Simulation summary

Formula; Symmetry; System; Theory; Remark; Result; experimental value
BiAgPd6; P4/mmm; neutral interstitial Ag (Ag_i), 32-atom cell, from the pure elements; r2SCAN; -; defect formation energy 3.67 eV; -
NiRu4Y5; P4/mmm; (1 0 1)-oriented surface, 9.9 Å film; r2SCAN+rVV10; -; work function Φ 3.35 eV; -
CuSr2Si; R3m; (11-20)-oriented surface, 10.4 Å film; HSE06; doubtful: it includes the strain energy of another functional's geometry; surface formation energy 0.65 J m-2; -
BaHOBr; Pnma; (0 1 0)-oriented surface, 8.6 Å film; HLE17; -; E_vac − E_CBM 2.06 eV; -
Al4CuNi3; Im-3m; neutral Al-on-Cu antisite (Al_Cu), 32-atom cell; LDA; -; DOS within ~0.4 eV of EF 0.306 states/eV per atom; -
Ni2ScSi; P63/mmc; neutral Sc-site vacancy (V_Sc), 32-atom cell; BEEF-vdW; -; DOS within ~0.4 eV of EF 0.579 states/eV per atom; -
In4Sb3Se; I-42m; Bi substitutional on Sb (Bi_Sb) (site 2 of 2), 1 in 12; r2SCAN+rVV10+SOC; doubtful: it includes the strain energy of another functional's geometry; energy of substitution 0.35 eV; -
GaMnLa3S7; P63; -; MACE-MPA-0 (machine-learned potential); not the ground state; V/N 23.3 A^3/atom; volume = 22.68 Å³/atom (diffraction)
ZnCdO2; P2; Y substitutional on Zn (Y_Zn) (site 2 of 2), 1 in 6; PET-OMAD-S+D3(BJ) (machine-learned potential); -; energy of substitution -4.39 eV; -
MgPt2Zn2Ga2; R-3m; (11-20) surface, 10.8 Å film; SevenNet-0 (machine-learned potential); -; surface formation energy 0.79 J m-2; -
RuCr3V4; Pmmm; neutral vanadium-site vacancy (v_V) (next to 6 Cr, 2 Ru and 6 V), 32-atom cell, from the pure elements; HSE06; doubtful: it includes the strain energy of another functional's geometry; defect formation energy 4.58 eV; -
Pt2CoCr; I4/mmm; -; PBEsol; not the ground state; magnetic moment 0.75 Bohr magnetons per atom; -
hcp Al; -; substitutional Sn impurity (Sn_Al), 1 in 48; HSE06; -; DOS within ~0.4 eV of EF 0.400 states/eV per atom; -
EuC2; I4/mmm; -; SCAN+rVV10; -; magnetic moment 2.26 Bohr magnetons per atom; EuC2 (C2/c): saturation moment per atom = 2.233 μB (ceramic, 2.5 K, vibrating sample magnetometry up to 14 T)
Zr2Sb; I4/mmm; neutral Sb-site vacancy (V_Sb), 30-atom cell; r2SCAN; -; "average outward displacement of the defect's nearest neighbors -0.008 Å; greatest distance moved by any host atom 0.092 Å"; -
Ga2Sn2Bi; I4/mmm; (101) surface, 7.5 Å film; r2SCAN+rVV10; doubtful; work function Φ 4.04 eV; -
Li4NbFe3O12; P2; neutral Fe-on-Li antisite (site 4 of 4), 40-atom cell; r2SCAN; not the ground state; "average outward displacement of the defect's nearest neighbors -0.081 Å; greatest distance moved by any host atom 0.152 Å"; -
HfCa6S8; Fm-3m; -; r2SCAN; -; "longitudinal wave velocity of the polycrystalline aggregate 5.842 km/s; transverse acoustic velocity vT in polycrystalline form 3.494 km/s; elastic-constant Debye temperature TD 398.5 K"; -
Ag7AuCuSn2; Cm; -; HSEsol; doubtful: the cell and its end members may not have kept one structure; energy of mixing ΔE_mix (reference states: Au8CuSn2 and Ag8CuSn2, both in space group C2/m) -9.819 meV atom⁻¹; -
HgLiKF6; P312; (11-20)-oriented surface, 8.1 Å film; HSE06; doubtful: the cells may differ in a second way, such as a distortion that only some of them made, so their differences needn't come from the stated change; valence band maximum below the vacuum level 8.84 eV; -
V2KCl6; P-31m; -; MS-PBEl; -; "DOS within ~0.4 eV of EF 0.381 states/eV per atom; spin polarization near EF 100 %; max. atomic spin moment ms 2.306 μB"; -
NbFr2SeBr5; I4mm; (1 0 0)-oriented surface, 15.1 Å film; PBEsol; -; E_vac − E_CBM 4.71 eV; -
Ta2GaC MAX phase; P63/mmc; Re substituting for Ta, 1 in 16; r2SCAN; -; energy of substitution 1.81 eV; -
Ni3O8; R-3; S substitutional on O (S_O) (4-fold site), 1 in 24; HISS; not the ground state; "total magnetization of the cell 12 μB; max. atomic spin moment ms 1.670 μB"; -
Y4SiSeS2; P2/m; neutral S-site vacancy (V_S) (site 2 of 2), 32-atom cell, from the pure elements; rev-vdW-DF2; doubtful: it includes the strain energy of another functional's geometry; defect formation energy 4.72 eV; -
ZrSnTe4; P2/m; sheet, 1 layer; r2SCAN+D3(BJ); -; "nearest-neighbor distance averaged over all atoms 2.915 Å; height difference Δz between the highest and lowest atoms 3.552 Å; lattice parameter a 3.971 Å; b lattice parameter 7.217 Å"; -
Ca2SnO4; Imma; Ga substituting for Sn, 1 in 4; SCAN; -; "total magnetization of the cell 0.916 μB; max. atomic spin moment ms 0.142 μB"; -
VWCr2; P4/mmm; neutral V-on-W antisite, 32-atom cell; r2SCAN; -; DOS within ~0.4 eV of EF 0.635 states/eV per atom; -
AlB4N5; Imm2; neutral Al-site vacancy (V_Al), 50-atom cell, from the pure elements; mBEEF; doubtful: it includes the strain energy of another functional's geometry; defect formation energy 6.01 eV; -
InSe3; P1; -; HSE06+D3; -; calculated band gap Eg 1.55 eV; -
Ni9MgSb2; P4/mmm; neutral Ni-on-Mg antisite (Ni_Mg), 48-atom cell, from the pure elements; PBEsol; -; defect formation energy 0.87 eV; -
In2Fe6B; P-62m; -; PBEsol; -; magnetic moment 1.53 Bohr magnetons per atom; -